compound  space group  system  functional  remark  result  experimental value
monoclinic Ba6PtS5  No. 12  neutral point defect V_S (site 3 of 3), 36-atom simulation cell, with respect to the elemental phases  r2SCAN+rVV10  doubtful: it includes the strain energy of another functional's geometry  E_form 5.18 eV  -
hexagonal aluminium diboride  No. 191  point defect Mo_Al, substituted fraction x = 1/24  r2SCAN+SOC  doubtful  substitutional energy -1.05 eV  -
tetragonal TaMo4  No. 139  point defect Nb_Mo (8-fold site), substituted fraction x = 1/20  LDA  doubtful: it includes the strain energy of another functional's geometry  substitutional energy -0.26 eV  -
cubic yttrium hypocarbide  No. 227  (001) slab, 7.7 Å slab  PBEsol  -  work function Φ 2.84 eV  Y2C (R-3m): work function = 2.9 eV (polycrystal, photoelectron spectroscopy)
D03 Cu3Al  -  point defect Cd_Al, 25% Cd doping  LDA (VWN)  doubtful: the k-mesh, or the interpolation on it, may be too coarse  mean density of states in a window of roughly ±0.4 eV centred on E_F 0.297 states/eV per atom  -
rhombohedral Ba2Mg17  No. 166  neutral point defect V_Mg (10-fold site), 38-atom supercell, Ba-rich conditions  r2SCAN+SOC  doubtful: it includes the strain energy of another functional's geometry  E_form 1.02 eV  -
hexagonal Hf3IrAl3Si2  No. 189  (10-10) slab, 11.3 Å slab  r2SCAN  -  nearest-neighbor distance averaged over all atoms 2.584 angstrom; slab thickness d between the centres of the outermost atoms 10.03 angstrom; shortest nearest-neighbor distance 2.502 angstrom  -
monoclinic Tl6SePo2  No. 12  -  PET-MAD-S 1.6 (machine-learned potential)  -  enthalpy of formation -0.34 eV/atom  -
In2Ir2O7  Fd-3m  -  PET-OMat-S (machine-learned potential)  -  polycrystalline longitudinal sound velocity 5.579 km s⁻¹; isotropic aggregate V_S 3.015 km s⁻¹; Debye temperature Θ_D from the average sound velocity 439.4 K  -
V2WSi6  C222  (001) surface, 6.4 Å film  PBEsol  -  mean density of states in a window of roughly ±0.2 eV centred on E_F 0.970 states/eV per atom  -
monoclinic Mg3ZnSe3Te  No. 6  -  LDA  -  computed E_g 1.63 eV  -
monoclinic Mg3Tl4Al2  No. 12  -  r2SCAN  -  enthalpy of formation 0.14 eV/atom  -
monoclinic Zr2TiGeO8  No. 3  point defect Sb_Ge, substituted fraction x = 1/4  r2SCAN  doubtful: two programs disagree under PBEsol  substitutional energy 1.66 eV  -
ScLiHfSe4  Imma  -  PBEsol  -  atomic volume 23.6 Å³/atom  -
weberite Na2NiFeF7  -  neutral point defect V_Fe, supercell of 44 atoms  PBEsol  not the ground state  average nearest-neighbor outward relaxation at the defect site 0.504 angstrom; maximum host-atom displacement 1.028 angstrom  -
Ni3Zn2B  C2/m  Ga substituting for B, 1 in 6  MS-B86bl  -  mean density of states in a window of roughly ±0.4 eV centred on E_F 0.414 states/eV per atom  -